Simulation summary

In4GaAs2Sb3 (Cm) by PBEsol → calculated density 5.638 g/cm^3, mean nearest-neighbour distance 2.626 Å, a-axis length 14.67 Å, length of lattice vector b 4.444 Å, c 10.86 Å, cell angle beta (conventional cell) 119.7 deg
ZrBeSi (P63/mmc), +1.5% biaxial strain in the (10-10) plane by CHGNet 0.3.0 (machine-learned potential) (remark: without LO-TO splitting) → highest phonon wavenumber at q = 0 (without LO–TO splitting) 502 cm^-1
vanadium hydride (V2H) (C222, no. 21) by LDA → density of states within about 0.2 eV of the Fermi energy 0.679 states/eV per atom, Fermi velocity averaged over the Fermi surface 3.360 10⁵ m/s
titanium tungsten germanide (TiWGe) (P-62m, no. 189), -1% (11-20) biaxial strain by r2SCAN → a-axis length 6.994 Å, c 3.273 Å, calculated density 10.82 g/cm^3, mean nearest-neighbour distance 2.586 Å, shortest W nearest-neighbour distance 2.487 Å, maximum first-shell bond length around tungsten 2.615 Å
V-Mn-Sn compound VMn2Sn (Ama2, no. 40) by MACE-MPA-0 (machine-learned potential) → heat of formation 0.03 eV per atom
Li6PBi (P-6m2, no. 187), +1.5% (0001) biaxial strain by PBE (remark: without LO-TO splitting) → highest phonon wavenumber at q = 0 (without LO–TO splitting) 469 cm^-1
Ta-Co-W compound TaCoW2 (F-43m, no. 216) by PBEsol (remark: not the ground state) → a-axis length 6.208 Å, calculated density 16.87 g/cm^3, mean nearest-neighbour distance 2.688 Å, shortest W nearest-neighbour distance 2.688 Å, maximum first-shell bond length around tungsten 2.688 Å
Mo-Ir-Pt compound Mo4IrPt3 (Pmm2, no. 25), -1.5% (001) biaxial strain by LDA → maximum first-shell bond length around molybdenum 2.821 Å, ε_⊥ (normal to the (001) plane) 1.066 %
gallium aluminum phosphide (GaAlP2) (Pmn2_1, no. 31), -3% (001) biaxial strain by PBEsol → static dielectric constant ε_0 11.4
Cd2STe (P3m1, no. 156), uniaxial strain ε = -1% along [11-20] by AM05 → theoretical band gap E_g 0.00 eV
copper manganese indium telluride (CuMn2InTe4) (I-42m, no. 121) by MACE-MPA-0 (machine-learned potential) → heat of formation -0.24 eV per atom
Zn2SnSiO6 (R3, no. 146), +2% (11-20) biaxial strain by HSE06@PBE → theoretical smallest direct gap 3.709 eV
vanadium tantalum niobium carbide (VTa2NbC4) (Pmm2, no. 25), uniaxial strain ε = -2.25% along [100] by r2SCAN+rVV10 → mean atomic volume 10.6 Å^3/atom
Zr2GeSiO8 (I-4), +1.6% uniaxial strain along [100], other dimensions held by LDA → theoretical smallest direct gap 3.849 eV
scandium magnesium cadmium carbide (Sc6MgCdC2) (Fm-3m, no. 225) by PBEsol → density of states within about 0.2 eV of the Fermi energy 1.360 states/eV per atom
MgPbF6 (P4/mmm) by PBEsol → mean atomic volume 17.9 Å^3/atom [measured: MgPbF6 (R-3): volume 13.88 Å³/atom (diffraction)]
VMo3Ge4Si4 (Imm2), +1.2% biaxial strain in the (001) plane by PBEsol → density of states within about 0.4 eV of the Fermi energy 0.306 states/eV per atom
zirconium molybdenum iron silicide (ZrMo3Fe3Si6) (Cmm2, no. 35), pressure: 15 GPa by PBE (remark: not the ground state) → maximum first-shell bond length around iron 2.641 Å, change in cell volume -7.072 %
NbWS3Te (Pm, no. 6) by optB88-vdW (remark: doubtful) → density of states within about 0.4 eV of the Fermi energy 0.498 states/eV per atom
indium gallium antimonide (InGaSb2) (P3m1, no. 156) by MACE-MPA-0 (machine-learned potential) → elastic constant C44 19.80 GPa, Voigt-Reuss-Hill Poisson ratio ν_VRH 0.289, H_V (empirical estimate) 3.292 GPa, longitudinal wave velocity of the polycrystalline aggregate 3.689 km/s, S-wave velocity of the polycrystalline material 2.009 km/s, Debye temperature from elastic constants 208.2 K
Hf3TiN4 (R-3m) by PBEsol → a-axis length 3.136 Å, c 30.58 Å, calculated density 12.23 g/cm^3, mean nearest-neighbour distance 2.206 Å, shortest Ti nearest-neighbour distance 2.170 Å, maximum first-shell bond length around titanium 2.170 Å
BaSrZr2O6 (Amm2), started as Amm2 by rigid-ion Morse (force field) (remark: doubtful) → mean atomic volume 14.6 Å^3/atom
hafnium zirconium molybdenum nitride (HfZr3Mo2N6) (P-3m1, no. 164), +0.5% (11-20) biaxial strain by PBEsol → a-axis length 3.018 Å, c 17.33 Å, calculated density 8.886 g/cm^3, mean nearest-neighbour distance 2.234 Å, shortest Zr nearest-neighbour distance 2.299 Å, maximum first-shell bond length around zirconium 2.319 Å
InSbCl3I3 (P3, no. 143), at the lattice parameters of BiSbCl3I3 by r2SCAN+D3(BJ) (remark: doubtful) → harmonic mean of the directional hole effective masses 2.315 m₀